Calculated properties

When a substitutional Mg impurity at the Zn site in monoclinic La1 Pt2 Zn2 (space group No. 10) (substitution level 1/12) is calculated with DFT-r2SCAN, the electronic density of states near the Fermi level (within about 0.4 eV) is 0.453 states/eV per atom. When tetragonal Nb1 Pt14 Ta1 (space group No. 123) is calculated with OFR2, the electronic density of states near the Fermi level (within about 0.4 eV) is 0.881 states/eV per atom. When a substitutional Sb impurity at the P site (8-fold site) in tetragonal La2 P3 Rh4 Sc1 (space group No. 115) (substitution level 1/12) is calculated with DFT (LDA), the electronic density of states near the Fermi level (within about 0.4 eV) is 0.626 states/eV per atom. We ran HLE17 on a neutral Zr vacancy (next to 8 Rh) in Zr3RuRh2 (space group P4/mmm) (24-atom cell) and found that its electronic density of states near the Fermi level (within about 0.4 eV) is 0.791 states/eV per atom. When a neutral Nb-on-Hf antisite defect in tetragonal C3 Hf2 Nb1 (space group No. 139) (30 atoms/cell) is calculated with DFT (LDA), the electronic density of states near the Fermi level (within about 0.4 eV) is 0.268 states/eV per atom. When L12 Fe3Ga (space group Pm-3m) is calculated with mBEEF, the electronic density of states near the Fermi level (within about 0.4 eV) is 0.472 states/eV per atom, the electron spin polarization in an energy window around E_F is -47.49 % and the maximum local spin moment is 2.508 μ_B. Measurements on Fe3Ga (Fm-3m) find an ordered moment of 1.7 μB (for Fe). We ran DFT-r2SCAN on a substitutional Pd impurity at the Pt site in rhombohedral Ga2 Mg1 Pt2 Zn2 (space group No. 166) (substitution level 1/8) and found that its electronic density of states near the Fermi level (within about 0.4 eV) is 0.248 states/eV per atom. When Bi substituting for Sb in Sc4SbTe3 (space group Cmmm) (1 in 4) is calculated with DFT-r2SCAN, the electronic density of states near the Fermi level (within about 0.4 eV) is 0.687 states/eV per atom. When a neutral Ru-on-Pt antisite (site 1 of 5) in RuPt14Pd (space group P4/mmm) (32-atom cell) is calculated with DFT-r2SCAN, the electronic density of states near the Fermi level (within about 0.4 eV) is 1.402 states/eV per atom. We ran vdW-DF3-opt1 on monoclinic In1 La2 N1 Sr1 (space group No. 10) and found that its electronic density of states near the Fermi level (within about 0.4 eV) is 0.631 states/eV per atom. When tetragonal Fe1 Mg6 O8 V1 (space group No. 123) is calculated with PBEsol+SOC, the electronic density of states near the Fermi level (within about 0.4 eV) is 0.294 states/eV per atom, the maximum local spin moment is 3.334 μ_B and the largest magnitude of the atomic orbital moment μ_L is 0.091 μ_B. When a substitutional Au impurity at the Cu site (11-fold site) in triclinic Ba1 Cu8 P4 (space group No. 2) (substitution level 1/16) is calculated with DFT-HSE06, the electronic density of states near the Fermi level (within about 0.4 eV) is 0.240 states/eV per atom. When a neutral Hf-on-Zn antisite in HfWZn4 (space group F-43m) (24-atom cell) is calculated with DFT-r2SCAN, the electronic density of states near the Fermi level (within about 0.4 eV) is 0.536 states/eV per atom. We ran DFT-PBEsol on a substitutional C impurity at the N site in tetragonal B1 Hf5 N4 (space group No. 87) (substitution level 1/12) and found that its electronic density of states near the Fermi level (within about 0.4 eV) is 0.235 states/eV per atom. When triclinic Cu12 Ir1 Ni1 (space group No. 2) is calculated with vdW-DF, the electronic density of states near the Fermi level (within about 0.4 eV) is 0.513 states/eV per atom. We ran DFT-PBEsol on a neutral Ta-on-Co antisite defect (site 3 of 3) in monoclinic Co4 Mo1 Ta1 (space group No. 12) (36 atoms/cell) (remark: doubtful: it relaxed to a cell whose proportions differ from the given one's by over 8%) and found that its electronic density of states near the Fermi level (within about 0.4 eV) is 1.357 states/eV per atom, its electron spin polarization in an energy window around E_F is -2.76 %, its total magnetic moment per cell is 1.856 μ_B and its maximum local spin moment is 0.176 μ_B. When a substitutional Ag impurity at the Cu site (site 1 of 2) in tetragonal Cu6 Ni1 Zn1 (space group No. 123) (substitution level 1/24) is calculated with DFT-r2SCAN, the electronic density of states near the Fermi level (within about 0.4 eV) is 0.348 states/eV per atom. When a neutral Pd-on-Au antisite defect in orthorhombic Au1 Pd1 (space group No. 51) (32 atoms/cell) is calculated with DFT-r2SCAN, the electronic density of states near the Fermi level (within about 0.4 eV) is 0.941 states/eV per atom. We ran AM05 on Si substituting for Ge in MnCo2Ge (space group P4/mmm) (25% Si) and found that its electronic density of states near the Fermi level (within about 0.4 eV) is 0.492 states/eV per atom, its electron spin polarization in an energy window around E_F is 41.51 %, its total magnetic moment per cell is 19.96 μ_B and its maximum local spin moment is 2.951 μ_B. We ran DFT-HSE06 on hexagonal N1 Ta1 (space group No. 189) and found that its electronic density of states near the Fermi level (within about 0.4 eV) is 0.073 states/eV per atom. When a substitutional Co impurity at the Al site (next to 1 N) in triclinic Al2 In6 N5 P3 (space group No. 1) (substitution level 1/4) is calculated with DFT-PBEsol (remark: doubtful: it relaxed to a cell whose proportions differ from the given one's by over 8%), the electronic density of states near the Fermi level (within about 0.4 eV) is 0.137 states/eV per atom. When a neutral Ni vacancy (4-fold site) in Ca2NbNi3As4 (space group P-4m2) (30-atom cell) is calculated with optPBE-vdW, the electronic density of states near the Fermi level (within about 0.4 eV) is 0.500 states/eV per atom. When Zr3AgZn2 (space group P4/mmm) is calculated with BEEF-vdW, the electronic density of states near the Fermi level (within about 0.4 eV) is 0.771 states/eV per atom. When a neutral Mg monovacancy in tetragonal La1 Mg1 Sb2 (space group No. 129) (32 atoms/cell) is calculated with DFT-HSE06, the electronic density of states near the Fermi level (within about 0.4 eV) is 0.293 states/eV per atom.